Calculated properties

1. TaSiC2 (space group P63mc, #186), C_i (q = 0) defect, 32-atom simulation cell, with respect to the elemental phases: PET-OMat-S (machine-learned potential) ΔE_f 1.92 eV
2. TiRuO4 (space group P-421m, #113), V_O (q = 0) defect (next to 1 Ru and 2 Ti), 24-atom host supercell: DFT-r2SCAN average outward displacement of the defect's nearest neighbors 0.243 Å, max. displacement of host atoms 0.360 Å
3. chalcopyrite AgGaS2 (space group I-42d), neutral Ag vacancy, 32-atom cell: DFT-r2SCAN calculated maximum bandgap in the neighbourhood of the Fermi energy 1.711 eV, calculated HOMO-LUMO energy gap ΔE_HL 0.000 eV [measured: undoped AgGaS2 (I-42d): band gap 2.7 eV]
4. SnSiGe2O8 (space group Immm, #71): DFT-PBEsol conduction-band effective mass 0.26 m_0
5. CdPbSSe (space group R3m, #160), (11-20) slab, 4.1 Å thick film: DFT-PBEsol EA 3.35 eV
6. Sc2Se2Te, neutral Se vacancy (6-fold site) in a sheet, 35-atom cell: DFT-PBEsol (remark: doubtful) EA 4.91 eV
7. wolframite indium tantalate (space group P2/c, #13), V_Ta (q = 0) defect, 24-atom simulation cell, with respect to the elemental phases: MACE-MPA-0 (machine-learned potential) ΔE_f 17.41 eV
8. Au5CuSn6 (space group R-3, #148), V_Au (q = 0) defect (site 3 of 3), 24-atom host supercell: DFT-r2SCAN average outward displacement of the defect's nearest neighbors -0.097 Å, max. displacement of host atoms 0.181 Å
9. Pb2ZrNbO6 (space group P4/m, #83): DFT-PBEsol formation energy per atom -2.28 eV/atom
10. LaCoSi, (100) slab, about 8 Å thick, orientation given in the ordered crystal's axes, with arsenic in place of the outermost silicon: DFT-HSE06 calculated band-gap energy 0.00 eV
11. InAlN2 (space group P3m1, #156), (11-20) slab, 8.3 Å thick film: PBE0@PBE VBM depth below vacuum 6.50 eV
12. cubic boron arsenide: PET-MAD-S 1.6 (machine-learned potential) mean atomic volume 13.7 Å^3/atom [measured: volume 13.63 Å³/atom (diffraction)]